First-principles data

Within r²SCAN, CdNpF6 (Fm-3m) is found to have a volume of 21.1 Å³/atom.

Within r²SCAN, CmTlPb2Po4 (I-4m2) is found to have a largest atomic moment of 6.90 μB, a magnetisation of 0.00 T and a lead of parallel spins over the best other order of -3.8 meV per magnetic atom.

In the lab, Mg3Sb2 (P-3m1) shows a bulk modulus of 36.4 GPa (resonant ultrasound spectroscopy). Within r²SCAN, Mg3Sb2 (P-3m1) is found to have a bulk modulus of 46 GPa.

Within r²SCAN, half-Heusler RhHfSb is found to have a density of 10.91 g/cm³, an energy above competing phases of -299 meV/atom and a cohesive energy of 5.85 eV/atom.

InAgGeS4 (I-4) was studied in TASK, where its theoretical band gap equals 2.89 eV.

Cu3TeS3Br (R3m) was studied in r²SCAN, where its theoretical band gap equals 1.07 eV.

Within r²SCAN, Mo2CH (P-3m1) is found to have a density of 8.79 g/cm³, an energy above competing phases of 201 meV/atom, a cohesive energy of 5.26 eV/atom and a states at Fermi level of 0.55 per eV per atom.

Within PBE, K3OI (P63/mmc) is found to have a magnetic moment of 0.00 μB/atom.

Rb2MnS4 (I41/amd) was studied in r²SCAN, where its formation energy equals -0.88 eV/atom.

Cu2ZnGa2S5 (C222) was studied in r²SCAN, where its density equals 4.36 g/cm³, its energy above competing phases equals 9 meV/atom and its cohesive energy equals 3.73 eV/atom.

Within r2SCAN+rVV10, Ca2C6S (R-3m) is found to have a density of 2.47 g/cm³, a cohesive energy of 6.53 eV/atom and a states at Fermi level of 0.15 per eV per atom.

Within r²SCAN, PdBe3B (P213) is found to have a volume of 9.3 Å³/atom.

Mn2LiGe (Cmcm) was studied in PBE, where its volume equals 13.2 Å³/atom.

TcNa2O3 (C2/m) was studied in r2SCAN+rVV10, where its largest atomic moment equals 1.70 μB, its magnetisation equals 0.00 T and its lead of parallel spins over the best other order equals -41 meV per magnetic atom.

Re2HfB2C (P4/mmm) was studied in r²SCAN, where its density equals 13.61 g/cm³, its energy above competing phases equals 575 meV/atom, its cohesive energy equals 6.94 eV/atom and its states at Fermi level equals 0.34 per eV per atom.

Within HSE06, LaAuO6Se (P2/c) is found to have a theoretical band gap of 3.51 eV.

Within r2SCAN+U, TiMn2O6 (C2/m) is found to have a volume of 10.2 Å³/atom.

Within PBE, Cs2TiWN4 (I-4) is found to have a magnetic moment of 0.00 μB/atom.

FeOF (Pca21) was studied in r2SCAN+rVV10, where its magnetic moment equals 0.00 μB/atom.

Measurements on Al2O3 (R-3c) find a band gap of 8.8 eV (α (sapphire)). alpha-Al2O3 (R-3c) was studied in r²SCAN, where its theoretical least direct gap equals 7.14 eV.

Within r2SCAN+rVV10, PdOs2Ta14Se2 (I4/mmm) (ISPIN = 1) is found to have a volume of 17.6 Å³/atom.

Within PBE, FeMnNaH7 (Imm2) is found to have a volume of 7.9 Å³/atom.

Within r2SCAN+rVV10, ZnBaOS (Cmcm) is found to have a formation energy of -2.10 eV/atom.

NaCr3O8 (C2/m) was studied in r2SCAN+U, where its formation energy equals -1.92 eV/atom.

NaSr2Cu3As3 (P-62m) was studied in r2SCAN+rVV10, where its density equals 5.23 g/cm³, its cohesive energy equals 3.68 eV/atom and its states at Fermi level equals 0.175 per eV per atom.

TcMoBr7 (Cm) was studied in r2SCAN+rVV10, where its density equals 4.57 g/cm³, its energy above competing phases equals 49 meV/atom and its cohesive energy equals 3.17 eV/atom.

K2NiBr2Cl2 (I4/mmm) was studied in r2SCAN+rVV10, where its formation energy equals -1.62 eV/atom.

Within r2SCAN+U, MnV2O5 (P-1) is found to have a volume of 10.5 Å³/atom.

Within r2SCAN+U, Co2Rb2O5 (C2) is found to have a volume of 17.1 Å³/atom.

CdRh2Sm2H2 (P4/mbm) was studied in r²SCAN, where its volume equals 16.6 Å³/atom.

Mn2GdB6 (Immm) was studied in r²SCAN, where its bulk modulus equals 203 GPa.

MnMg2NCl3 (P3m1) was studied in r²SCAN, where its formation energy equals -1.54 eV/atom.